Computed values

Calculations on Ag3Ni2O4 (space group #194) with r2SCAN (remark: the magnetic order is undecided) yield a largest atomic magnetic moment of 0.97 μB, a volume magnetization μ_0M of 0.22 T, an absolute spin polarisation at the Fermi level of 90 % and an energetic preference for ferromagnetism over the lowest-lying alternative ordering of 2 meV per magnetic atom.

With r2SCAN, we obtain for HfFe3B2 (space group #191) (nonmagnetic calculation) a ρ of 10.02 g/cm^3, a cohesive energy of 5.68 eV/atom and a density of states at the Fermi level of 0.96 per eV per atom.

Calculations on Rb2BeSiS4 (space group #5) with PBE yield a ρ of 2.54 g/cm^3, a decomposition energy ΔE_d (compound minus competing phases) of -7 meV per atom and a cohesive energy of 3.89 eV/atom.

With r2SCAN, we obtain for GdBO3 (space group #2) a magnetization M of 0.00 Bohr magnetons per atom. In experiments on GdBO3 (C2/c), the saturation moment per atom is 1.32 μB (powder, 2 K, magnetisation saturated in 9 T).

Calculations on YPt2Ga2 (space group P4/nmm) with r2SCAN yield a ΔH_f of -1.05 eV/atom.

With r2SCAN, we obtain for CaCO3 (space group P21/c) a ΔH_f of -2.43 eV/atom. Measurements on CaCO3 (calcite, R-3c) find a formation enthalpy of -2.5018 eV/atom (298 K).

With r²SCAN+U, we obtain for Ca2CrSbO6 (space group #146) a ρ of 4.62 g/cm^3 and a decomposition energy ΔE_d (compound minus competing phases) of 33 meV per atom.

Calculations on HfMoO4(TeO3) (space group #146) with r²SCAN+D4 yield a magnetization M of 0.00 Bohr magnetons per atom.